{"compound": "Bi2O2S", "space_group": "I4/mmm", "system": "(100) surface, 7.6 Å film", "method": "PBE+D3", "ionization potential (IP) [eV]": 5.07}
{"compound": "Pb2SSe", "space_group": "R-3m", "system": "(11-20) surface, 4.3 Å film", "method": "DFT-PBEsol", "ionization potential (IP) [eV]": 4.82}
{"compound": "zinc-blende indium monobismuthide", "system": "(110)-oriented surface, 11.8 Å film", "method": "DFT-PBEsol", "ionization potential (IP) [eV]": 4.13}
{"compound": "AlSc2N3", "space_group": "I4/mmm", "system": "(001)-oriented surface, 19.6 Å film", "method": "DFT-PBE", "ionization potential (IP) [eV]": 3.12}
{"compound": "B1 magnesium monoxide", "system": "(001)-oriented surface, 17.0 Å film", "method": "WC", "ionization potential (IP) [eV]": 5.26, "experimental value": "MgO (Fm-3m): ionisation energy = 6.7 eV (MIES)"}
{"compound": "ordered In0.4Ga0.2Al0.4P", "space_group": "Cm", "system": "(010)-oriented surface, 8.0 Å film", "method": "DFT-PBEsol", "ionization potential (IP) [eV]": 5.41}
{"compound": "SiC", "space_group": "P-6m2", "system": "sheet, 2 layers", "method": "LAK", "remark": "doubtful", "ionization potential (IP) [eV]": 5.36, "experimental value": "SiC (phase not stated): ionisation energy = 6.5 eV (approximate value)"}
{"compound": "Ca2NH (dicalcium nitride hydride)", "space_group": "P-3m1", "system": "(11-20)-oriented surface, 5.3 Å film", "method": "DFT-PBE", "ionization potential (IP) [eV]": 2.60}
{"compound": "ordered In0.5Al0.5Sb", "space_group": "R3m", "system": "(11-20)-oriented surface, 6.7 Å film", "method": "DFT (LDA)", "ionization potential (IP) [eV]": 4.96}
{"compound": "MgS (magnesium monosulfide)", "space_group": "P63mc", "system": "(10-10)-oriented surface, 3.5 Å film", "method": "PBE0@PBE", "ionization potential (IP) [eV]": 7.28}
{"compound": "MoSTe", "space_group": "P-3m1", "system": "two-dimensional structure, 5 layers", "method": "PBE+D3(BJ)", "remark": "doubtful", "ionization potential (IP) [eV]": 3.64}
{"compound": "SnPtSe4", "space_group": "C2/m", "system": "sheet, 2 layers", "method": "PBE+D3(BJ)", "ionization potential (IP) [eV]": 5.33}
{"compound": "ordered Ga0.25Al0.75P0.75As0.25", "space_group": "R3m", "system": "(11-20)-oriented surface, 7.8 Å film", "method": "DFT-PBEsol", "ionization potential (IP) [eV]": 5.52}
{"compound": "BiSbTe3", "space_group": "P2/m", "system": "two-dimensional structure, 2 layers", "method": "PBE+D3", "ionization potential (IP) [eV]": 4.80}
{"compound": "α-tin(II) oxide", "system": "two-dimensional structure, 2 layers", "method": "PBE+D3(BJ)", "ionization potential (IP) [eV]": 4.52, "experimental value": "SnO (P4/nmm): ionisation energy = 4.65 eV (film, p-type, measured in air, photoelectron spectroscopy in air)"}
{"compound": "anatase-type ZrO2", "space_group": "I41/amd", "system": "(110) surface, 7.1 Å film", "method": "DFT-PBE", "ionization potential (IP) [eV]": 5.86}
{"compound": "ZrSSe", "system": "neutral vacant Se site (site 2 of 3) in a sheet, 24-atom cell", "method": "DFT-HSE06", "remark": "doubtful: the k-mesh, or the interpolation on it, may be too coarse", "ionization potential (IP) [eV]": 5.09}
{"compound": "PbSiC2", "space_group": "R3m", "system": "(11-20) surface, 10.2 Å film", "method": "DFT-PBEsol", "ionization potential (IP) [eV]": 4.04}
{"compound": "HfSe2 (hafnium(IV) selenide)", "system": "two-dimensional structure", "method": "DFT-PBEsol", "ionization potential (IP) [eV]": 5.46}
{"compound": "zinc-blende CdTe", "space_group": "F-43m", "system": "(110) surface, 11.7 Å film", "method": "PBE+D3(BJ)", "ionization potential (IP) [eV]": 5.27, "experimental value": "ionisation energy = 5.78 eV ((110) face, photothreshold)"}
{"compound": "3R-tungsten(IV) sulfide", "space_group": "R3m", "system": "two-dimensional structure, 2 layers", "method": "DFT-PBE", "remark": "doubtful", "ionization potential (IP) [eV]": 5.13, "experimental value": "WS2 (R3m): ionisation energy = 5.74 eV (film, 1 layer)"}
{"compound": "ordered Cs0.5Rb0.5H", "space_group": "R-3m", "system": "(11-20)-oriented surface, 10.7 Å film", "method": "DFT-HSE06", "ionization potential (IP) [eV]": 3.56}
{"compound": "wurtzite gallium monophosphide", "system": "(10-10)-oriented surface, 10.0 Å film", "method": "r2SCAN+D3(BJ)", "ionization potential (IP) [eV]": 5.49, "experimental value": "GaP (F-43m): ionisation energy = 5.83 eV (photothreshold)"}
{"compound": "rhombohedral chromic chloride", "system": "two-dimensional structure, 1 layer", "method": "rVV10", "ionization potential (IP) [eV]": 6.85}
{"compound": "wurtzite GaN", "space_group": "P63mc", "system": "(10-10) surface, 11.2 Å film", "method": "DFT-PBEsol", "ionization potential (IP) [eV]": 5.75, "experimental value": "GaN (P63mc): ionisation energy = 7.5 eV (p-type; sum of electron affinity and band gap)"}
{"compound": "CdSiCTe", "space_group": "R3m", "system": "(11-20)-oriented surface, 5.8 Å film", "method": "DFT-r2SCAN", "ionization potential (IP) [eV]": 5.33}
{"compound": "HfZrO4", "space_group": "I41/a", "system": "(110) surface, 7.1 Å film", "method": "DFT-PBEsol", "ionization potential (IP) [eV]": 5.71}
{"compound": "ordered Sn0.5Ge0.5", "space_group": "P63mc", "system": "(10-10)-oriented surface, 11.1 Å film, hydrogen-capped", "method": "DFT (LDA)", "ionization potential (IP) [eV]": 4.46}
{"compound": "GaBP2", "space_group": "P3m1", "system": "(11-20) surface, 7.1 Å film", "method": "WC", "ionization potential (IP) [eV]": 5.15}
{"compound": "Janus SnSSe", "space_group": "P3m1", "system": "two-dimensional structure, 1 layer", "method": "r2SCAN+D3(BJ)", "remark": "doubtful", "ionization potential (IP) [eV]": 6.59}
{"compound": "ScGe2SbS5", "space_group": "P3m1", "system": "two-dimensional structure, 1 layer", "method": "DFT-HSE06", "remark": "doubtful", "ionization potential (IP) [eV]": 6.73}
{"compound": "Ge4SeS3", "system": "sheet", "method": "MS2", "ionization potential (IP) [eV]": 4.96}